DFT results

Hf3ZrO8 in I-42m (-1% biaxial strain in the (001) plane) was studied in PBEsol, where its volume per atom equals 10.8 Å³/atom. Within vdW-DF2, yttrium oxide bromide in P4/nmm, no. 129 is found to have a volume per atom of 22.2 Å³/atom. Co6MoTa in I4mm, no. 107 was studied in r2SCAN, where its volume per atom equals 11.5 Å³/atom. Ni3Co3Fe in R3m, no. 160 was studied in r2SCAN, where its volume per atom equals 10.8 Å³/atom. Within SevenNet-l3i5 (machine-learned potential), Pt3PdSi8 in Pm-3m, no. 221 is found to have a volume per atom of 16.1 Å³/atom. PS in C2/c, no. 15 (at 3 GPa) was studied in BEEF-vdW, where its volume per atom equals 21.3 Å³/atom. Within MACE-MPA-0 (machine-learned potential), CuAu-type copper gallium ditelluride is found to have a volume per atom of 28.4 Å³/atom. Within r2SCAN, Mg2Cd3S5 in I-4m2 is found to have a volume per atom of 24.3 Å³/atom. NiMnBaAs2 in I-4m2, no. 119 (parallel (FM) spin order) was studied in PBEsol, where its volume per atom equals 19.9 Å³/atom. Experimentally, unstrained BiBa2SbO6 (R-3) has a volume of 15.66 Å³/atom (diffraction). rhombohedral BiBa2SbO6 ((0001) plane strained biaxially by +1%) was studied in PBEsol, where its volume per atom equals 15.7 Å³/atom. Within HSE06, RhYLiSb in F-43m, no. 216 is found to have a volume per atom of 17.9 Å³/atom. Al7NSb6 in I-4m2, no. 119 was studied in PBEsol, where its volume per atom equals 25.4 Å³/atom. Measurements on C5H7N11O6 (P-1) at ambient pressure find a volume of 9.97 Å³/atom (150 K, diffraction). Within rVV10, C5H7N11O6 in P-1, no. 2 (at 0.5 GPa) is found to have a volume per atom of 9.6 Å³/atom. gallium orthovanadate in P2/c, no. 13 was studied in PBEsol, where its volume per atom equals 9.6 Å³/atom. Within r2SCAN, Au2Mg5Ba in Immm, no. 71 is found to have a volume per atom of 24.6 Å³/atom. Within MACE-MPA-0 (machine-learned potential), ordered Sr0.5Ca0.5Pb2O5 in P1, no. 1 is found to have a volume per atom of 15.7 Å³/atom. Within MACE-MPA-0 (machine-learned potential), RhV7 in I4/mmm, no. 139 is found to have a volume per atom of 13.4 Å³/atom. PtCo4Si5 in P4/m, no. 83 was studied in SevenNet-l3i5 (machine-learned potential), where its volume per atom equals 11.4 Å³/atom. Within r2SCAN, ordered Mg0.25Hg0.25Zn0.5Te0.25Se0.75 in Cm, no. 8 ((001) plane strained biaxially by +3%) is found to have a volume per atom of 27.2 Å³/atom. Within PBEsol, Sn2In3PtSr3 in P-62m, no. 189 (ε_[0001] = -1%, uniaxial) is found to have a volume per atom of 26.8 Å³/atom. Within PBEsol+D3, ordered AuAl0.5Ga0.5Se2 in I222, no. 23 is found to have a volume per atom of 21.9 Å³/atom. Within r2SCAN, InBa2Te4 in P21/m, no. 11 ((001) plane strained biaxially by +2%) is found to have a volume per atom of 39.8 Å³/atom. Within HSE06, TaZrSr2O6 in Fm-3m, no. 225 is found to have a volume per atom of 13.6 Å³/atom. Within GFN1-xTB (tight binding), ordered WS1.5Te0.25Se0.25 in Pm, no. 6 (remark: doubtful: it relaxed to a cell whose proportions differ from the given one's by over 8%) is found to have a volume per atom of 17.4 Å³/atom.